First-principles data

[HSE] GaAl3P3As in Cm, V_{Al} (q = 0) (next to 1 As and 3 P), supercell size: 32 atoms: theoretical maximum gap around the Fermi energy = 1.903 eV, theoretical E_gap (HOMO-LUMO) = 0.000 eV
[r²SCANh] MgCd5Zn6S9Se3 in Cm, close pair: theoretical maximum gap around the Fermi energy = 1.715 eV, theoretical E_gap (HOMO-LUMO) = 1.715 eV
[B3LYP] MgMoF5 in C2/c (remark: not the ground state): theoretical maximum gap around the Fermi energy = 3.365 eV, theoretical E_gap (HOMO-LUMO) = 3.365 eV, maximum spin magnetic moment on a single atom = 1.960 μB
[HSE] InGa3As2Sb2 in C2, Al_{In}, substituted fraction x = 1/4: theoretical maximum gap around the Fermi energy = 0.806 eV, theoretical E_gap (HOMO-LUMO) = 0.806 eV
[HSE] Rb2CaZn2S4 in C2/m, Rb_{i} (q = 0), supercell size: 36 atoms: theoretical maximum gap around the Fermi energy = 3.466 eV, theoretical E_gap (HOMO-LUMO) = 0.000 eV
[r²SCAN+rVV10] beta-cristobalite SiO2 in I-42d, Zn_{Si}, substituted fraction x = 1/8: theoretical maximum gap around the Fermi energy = 5.205 eV, theoretical E_gap (HOMO-LUMO) = 0.651 eV; vs experimental value: undoped SiO2 (phase not stated): band gap = 8.8 eV
[HSE] Cd2SnO4 in Pbam, Ca substituting for Sn, 1 in 4: theoretical maximum gap around the Fermi energy = 1.772 eV, theoretical E_gap (HOMO-LUMO) = 0.000 eV
[HSE] sphalerite (ZnS), Au_{Zn}, doped with 6.25% gold: theoretical maximum gap around the Fermi energy = 2.796 eV, theoretical E_gap (HOMO-LUMO) = 0.000 eV; vs experimental value: undoped ZnS (sphalerite, F-43m): band gap = 3.6 eV
[HSE] Ge2As2Te5 in P-3m1, Sn_{Ge}, substituted fraction x = 1/8: theoretical maximum gap around the Fermi energy = 0.478 eV, theoretical E_gap (HOMO-LUMO) = 0.478 eV
[vdW-DF-C09] Ge2Sb4STe7 in Pm: theoretical maximum gap around the Fermi energy = 0.267 eV, theoretical E_gap (HOMO-LUMO) = 0.267 eV
[r²SCAN+D3(BJ)-ATM] corundum-type Ga2O3, Ta_{Ga}, substituted fraction x = 1/16 (remark: doubtful: the moment doesn't fit the electron count, so bands are partly filled on this k-mesh): theoretical maximum gap around the Fermi energy = 3.517 eV, theoretical E_gap (HOMO-LUMO) = 0.000 eV; vs experimental value: undoped Ga2O3 (α, corundum, R-3c): band gap = 5.1 eV
[r²SCAN+D3(BJ)] Rb2NaTlF6 in Fm-3m, Tl_{Rb} (q = 0), supercell size: 40 atoms: theoretical maximum gap around the Fermi energy = 4.170 eV, theoretical E_gap (HOMO-LUMO) = 4.170 eV
[HSE] Ga5Al2Sb7 in I-4m2: theoretical maximum gap around the Fermi energy = 1.057 eV, theoretical E_gap (HOMO-LUMO) = 1.057 eV
[r²SCAN+SOC] TiGeO4 in Pmmm, N substituting for O (next to 3 Ge), 12.5% N: theoretical maximum gap around the Fermi energy = 1.620 eV, theoretical E_gap (HOMO-LUMO) = 1.620 eV
[HSE] CuBiW2O8 in P1, Mo_{W} (site 2 of 2), substituted fraction x = 1/8 (remark: doubtful: the cells may differ in a second way, such as a distortion that only some of them made, so their differences needn't come from the stated change): theoretical maximum gap around the Fermi energy = 1.800 eV, theoretical E_gap (HOMO-LUMO) = 1.800 eV; vs experimental value: undoped CuBiW2O8 (P1): band gap = 1.97 eV (powder, band-edge photoluminescence)
[HSE] Mg2SeTe in R-3m: theoretical maximum gap around the Fermi energy = 1.172 eV, theoretical E_gap (HOMO-LUMO) = 1.172 eV
[PBEsol+D3(BJ)] Rb2Si2Se5 in C2/c, Br substituting for Se (site 2 of 6), 1 in 20: theoretical maximum gap around the Fermi energy = 1.121 eV, theoretical E_gap (HOMO-LUMO) = 0.564 eV
[MS1] InGaAlP3 in Pm: theoretical maximum gap around the Fermi energy = 1.907 eV, theoretical E_gap (HOMO-LUMO) = 1.907 eV
[PBE0] Mg2CdZnO4 in P4/mmm: theoretical maximum gap around the Fermi energy = 2.880 eV, theoretical E_gap (HOMO-LUMO) = 2.880 eV
[DD-PBE0] Fr2NaTlCl6 in Fm-3m, Tl_{Na} (q = 0), supercell size: 40 atoms (remark: doubtful): theoretical maximum gap around the Fermi energy = 3.577 eV
[HISS] MnZn3Te4 in P-42m: theoretical maximum gap around the Fermi energy = 2.642 eV, theoretical E_gap (HOMO-LUMO) = 2.642 eV, maximum spin magnetic moment on a single atom = 4.659 μB
[r²SCAN] ScSeS in C2/m, H_{i} (q = 0), supercell size: 36 atoms: theoretical maximum gap around the Fermi energy = 0.295 eV, theoretical E_gap (HOMO-LUMO) = 0.000 eV
[HSE] Gd2V2O7 in P-1, v_{Gd} (q = 0) (site 1 of 2), supercell size: 44 atoms (remark: not the ground state): theoretical maximum gap around the Fermi energy = 1.481 eV, theoretical E_gap (HOMO-LUMO) = 0.991 eV, total spin magnetic moment of the cell = 54 μB, maximum spin magnetic moment on a single atom = 6.932 μB
[HSE] Hg3S2Se in Cm, Ga_{Hg} (next to 3 S and 1 Se), substituted fraction x = 1/18: theoretical maximum gap around the Fermi energy = 0.209 eV, theoretical E_gap (HOMO-LUMO) = 0.000 eV
[DD-PBE0] Al3PAs2 in Pm: theoretical maximum gap around the Fermi energy = 2.087 eV, theoretical E_gap (HOMO-LUMO) = 2.087 eV
[HSE] SnSi9 in I-4, Si_{i} (q = 0), supercell size: 30 atoms: theoretical maximum gap around the Fermi energy = 0.948 eV, maximum spin magnetic moment on a single atom = 0.000 μB
[DD-r²SCANH] Cs3ReO4 in Imm2: theoretical maximum gap around the Fermi energy = 4.464 eV, theoretical E_gap (HOMO-LUMO) = 4.464 eV
[optPBE-vdW] ScVO4 in C2/c, In_{V}, substituted fraction x = 1/4 (remark: doubtful): theoretical maximum gap around the Fermi energy = 1.623 eV; vs experimental value: undoped ScVO4 (I41/amd): optical gap = 3.49 eV (77 K, lowest band of the luminescence excitation spectrum)
[EV93] InGaP2 in P-4m2: theoretical maximum gap around the Fermi energy = 1.530 eV, theoretical E_gap (HOMO-LUMO) = 1.530 eV; vs experimental value: Ga0.5In0.5P (alloy, F-43m): band gap = 1.98 eV
[HSE] BiSbSeTe2, freestanding sheet: theoretical maximum gap around the Fermi energy = 1.047 eV, theoretical E_gap (HOMO-LUMO) = 1.047 eV
[vdW-DF-cx] Mg2CuGaSe4 in I-42m: theoretical maximum gap around the Fermi energy = 1.162 eV, theoretical E_gap (HOMO-LUMO) = 1.162 eV
[HSE] CaWO4 in C2/c, S_{O}, substituted fraction x = 1/16: theoretical maximum gap around the Fermi energy = 4.030 eV, theoretical E_gap (HOMO-LUMO) = 4.030 eV